SrSc3As3 (C2/m)
functional: r2SCAN meta-GGA
calculated density: 4.47 g cm⁻³
E<sub>hull</sub> (compound itself excluded from the hull): 36 meV atom⁻¹
cohesive energy: 4.59 eV atom⁻¹
DOS(E<sub>F</sub>): 0.36 per eV per atom

PbO<sub>2</sub> (#225)
functional: r2SCAN meta-GGA
V/N: 13 Å^3/atom
measured: PbO2 (P42/mnm): volume = 13.87 Å³/atom (diffraction)

AlV<sub>2</sub>O<sub>4</sub> (#8)
functional: r²SCAN+U
calculated smallest valence-to-conduction band separation at the same k-point: 0.48 eV

CuGa<sub>2</sub>O<sub>4</sub> (#141)
functional: r²SCAN+U
calculated density: 6.20 g cm⁻³
E<sub>hull</sub> (compound itself excluded from the hull): 51 meV atom⁻¹
measured: CuGa2O4 (spinel, Fd-3m): density = 6.17 g/cm³ (X-ray density)

Ni<sub>3</sub>Fe<sub>2</sub>O<sub>6</sub> (#12)
functional: r²SCAN+U
G: 89 GPa
modulus of elasticity in tension: 227 GPa

LiMgMnMoO<sub>4</sub> (#119)
functional: r²SCAN+U
B<sub>0</sub>: 152 GPa

ScCo<sub>2</sub>Pt (#99)
functional: r2SCAN meta-GGA
calculated density: 10.34 g cm⁻³
E<sub>hull</sub> (compound itself excluded from the hull): 114 meV atom⁻¹
cohesive energy: 5.34 eV atom⁻¹
DOS(E<sub>F</sub>): 0.64 per eV per atom

CaB<sub>2</sub>O<sub>4</sub> (#4), (110)-oriented surface
functional: r2SCAN meta-GGA
surface energy per unit area: 1.0 J/m²

Ge<sub>5</sub>Te<sub>3</sub> (#11)
functional: r²SCAN+rVV10
ΔH<sub>f</sub>: 0.0 eV atom⁻¹

Be<sub>2</sub>NH (#166), type: chalcopyrite
functional: a second structure type
ΔV/V<sub>0</sub> (original phase → chalcopyrite): 9.2 %
calculated shift in the Kohn–Sham gap upon conversion to the chalcopyrite polymorph: -0.10 eV

RuSiO<sub>5</sub> (#4)
functional: r²SCAN+rVV10
net spin moment: 0.0 μ_B/atom

Ag<sub>2</sub>Co(SO<sub>4</sub>)F<sub>3</sub> (#1)
functional: HSE06 hybrid DFT
calculated smallest valence-to-conduction band separation at the same k-point: 2.01 eV

FeCo<sub>4</sub>Al (#12)
functional: r2SCAN meta-GGA
largest site-resolved magnetic moment: 2.99 Bohr magnetons
μ<sub>0M</sub>: 1.64 T
magnitude of the spin polarisation P at the Fermi energy: 60 %
FM stabilisation energy against the most favourable competing order: 59 meV per magnetic atom

Hf<sub>3</sub>Tc<sub>4</sub>Zn (#229)
functional: r2SCAN meta-GGA
calculated band gap: 0.0 eV

RuReO<sub>4</sub> (#30)
functional: r2SCAN meta-GGA
ΔH<sub>f</sub>: -1.4 eV atom⁻¹

Y<sub>2</sub>CoVN<sub>4</sub> (#14), treated as non-magnetic
functional: r2SCAN meta-GGA
ΔH<sub>f</sub>: -1.3 eV atom⁻¹

Bi<sub>3</sub>RhZrIr<sub>3</sub>O<sub>14</sub> (#5)
functional: r2SCAN meta-GGA
V/N: 12 Å^3/atom

TiS (P-6m2)
functional: r2SCAN meta-GGA
ΔH<sub>f</sub>: -1.7 eV atom⁻¹
measured: TiS (P63/mmc): formation enthalpy = -269.8 kJ/mol (thermochemical tables of Kubaschewski et al.)

Cu<sub>2</sub>NiWS<sub>5</sub> (#143)
functional: r²SCAN+rVV10
remark: the magnetic order is undecided
magnitude of the spin polarisation P at the Fermi energy: 41 %

Tl<sub>2</sub>TeO<sub>6</sub> (#150)
functional: r²SCAN+rVV10
calculated density: 8.78 g cm⁻³
E<sub>hull</sub> (compound itself excluded from the hull): -42 meV atom⁻¹
cohesive energy: 3.72 eV atom⁻¹

InNb<sub>3</sub>O<sub>6</sub> (#63)
functional: r2SCAN meta-GGA
V/N: 16 Å^3/atom

Na<sub>2</sub>Si (#152)
functional: r2SCAN meta-GGA
V/N: 31 Å^3/atom

ScMn<sub>3</sub>P<sub>3</sub> (#8)
functional: r²SCAN+rVV10
V/N: 15 Å^3/atom

Cs<sub>2</sub>NaH (#166)
functional: HSE06 hybrid DFT
calculated band gap: 0.0 eV

LiTa<sub>12</sub>O<sub>12</sub> (#123)
functional: DFT (PBEsol)
G: 173 GPa
modulus of elasticity in tension: 429 GPa

TeF2 (Pnn2)
functional: r²SCAN+rVV10
ΔH<sub>f</sub>: -1.5 eV atom⁻¹

LaGa<sub>3</sub>O<sub>6</sub> (#137), treated as non-magnetic
functional: r²SCAN+U
calculated density: 6.79 g cm⁻³

LaMnThOsO<sub>7</sub> (#44)
functional: r²SCAN+U
calculated density: 8.13 g cm⁻³
E<sub>hull</sub> (compound itself excluded from the hull): 104 meV atom⁻¹

Pd<sub>6</sub>B (#164), treated as non-magnetic
functional: r2SCAN meta-GGA
ΔH<sub>f</sub>: -0.1 eV atom⁻¹

Cu<sub>2</sub>NiCl<sub>6</sub> (#12), (100)-oriented surface
functional: r²SCAN+U
E<sub>vac</sub> − E<sub>VBM</sub>: 7.1 eV

LaPd<sub>2</sub>VO<sub>6</sub> (#62)
functional: r2SCAN meta-GGA
calculated band gap: 1.3 eV

CuNiF<sub>8</sub> (#44)
functional: HSE06 hybrid DFT
calculated band gap: 1.2 eV